First-principles data

Crystal & Symmetry & Case & experimental value & Method & Remark & Result \\
\hline
LaZrGe & #129 & Vac$_{Zr}^{×}$, 24-atom supercell & - & HSE06 & - & density of states within about 0.4 eV of the Fermi level 0.892 states/eV per atom \\
SrCu$_{2}$O$_{3}$ & #65 & Bi$_{Cu}$, site fraction 1/12 & - & HSE06 & - & density of states within about 0.4 eV of the Fermi level 0.226 states/eV per atom \\
Nb$_{2}$CuSn & #123 & Vac$_{Nb}^{×}$, 32-atom supercell & - & HISS & - & density of states within about 0.4 eV of the Fermi level 0.335 states/eV per atom \\
WMo$_{2}$C$_{3}$ & #189 & - & - & HISS & - & density of states within about 0.4 eV of the Fermi level 0.128 states/eV per atom \\
NiPt & #12 & - & Ni0.5Pt0.5 (alloy, Fm-3m): ordered moment = 0.28 μB (for Ni, magnetic diffuse neutron scattering) & PBEsol & doubtful: it relaxed to a cell whose proportions differ from the given one's by over 8% & density of states within about 0.4 eV of the Fermi level 1.494 states/eV per atom; spin polarisation near the Fermi level -39.00 %; largest spin moment on one atom 0.726 μB \\
Ta$_{2}$Mn & #139 & - & - & r2SCAN-L & - & density of states within about 0.4 eV of the Fermi level 0.429 states/eV per atom \\
Sc$_{2}$HfB$_{6}$ & #191 & Vac$_{B}^{×}$, 27-atom supercell & - & r2SCAN+SOC & - & density of states within about 0.4 eV of the Fermi level 0.293 states/eV per atom \\
Ni$_{3}$Si & #194 & - & - & SOGGA11 & - & density of states within about 0.4 eV of the Fermi level 0.824 states/eV per atom \\